Computed values

Ni3Al [I4/mmm] | r2SCAN | bulk modulus: 202 GPa; vs observed: Ni3Al (Pm-3m): bulk modulus = 174 GPa
AuSrAs [P6̄m2, #187], +2.4% biaxial strain in the (0001) plane | LAK | density of states within about 0.2 eV of the Fermi level: 0.033 states/eV per atom
Nb₂SbO₇F [Cmmm, #65] | r2SCAN | mean electron effective mass: 0.35 m_e
ordered Hf₀.₇₅Ti₀.₂₅S₂, sheet, +3% biaxial strain in its plane | HISS | calculated band gap: 2.3 eV
Y₂SrS₃ [P3̄m1, #164], P3m1 order with 17% unlike pairs | WC (remark: doubtful: it includes the strain energy of another functional's geometry) | energy relative to the P-3m1 order with 33% unlike pairs: 7.623 meV/atom
Pb3SnSeTe2S [Pmm2], -0.8% biaxial strain in the (001) plane | HSE06 | mean in-plane stress, positive in tension: -0.753 GPa
Cu₂Ni₃Co₃Nb₄ [Pm, #6] | r2SCAN | density of states within about 0.4 eV of the Fermi level: 1.177 states/eV per atom
CrAsSe [Pca2₁, #29], spins parallel | r2SCAN | calculated band gap: 1.1 eV
Rb₂TeO₂F₄ [I4/m, #87] | HSE06 | calculated band gap: 5.4 eV
HgNa₄P₂ [R3̄m, #166], +1.5% uniaxial strain along [0001], other dimensions held | PBEsol+D3(BJ) | hole mass (harmonic mean over directions): 0.733 m_e
HCl [Pm3̄m, #221], at 1.5 GPa | r2SCAN+rVV10 | volume: 12 Å³/atom; vs observed: HCl (Cmc21) at ambient pressure: volume = 19.77 Å³/atom (diffraction)
Lu2Ir5B4 [Fmmm] | SOGGA11 | density of states within about 0.4 eV of the Fermi level: 0.267 states/eV per atom
TaSi₄C₅ [P3m1, #156] | PBEsol (remark: without LO-TO splitting) | highest zone-center phonon frequency: 854 cm-1
SnVW₂Se₈ [P3m1, #156], on the lattice of W2VSnS8 | rev-vdW-DF2 | density of states within about 0.4 eV of the Fermi level: 0.463 states/eV per atom
Ta4BC [P4/mbm] | PBEsol | lowest optical phonon at the zone centre (negative if imaginary): 31.79 cm⁻¹
Al₃B₂Sb₅ [I4̄m2, #119] | HSE12 | calculated smallest direct gap: 0.950 eV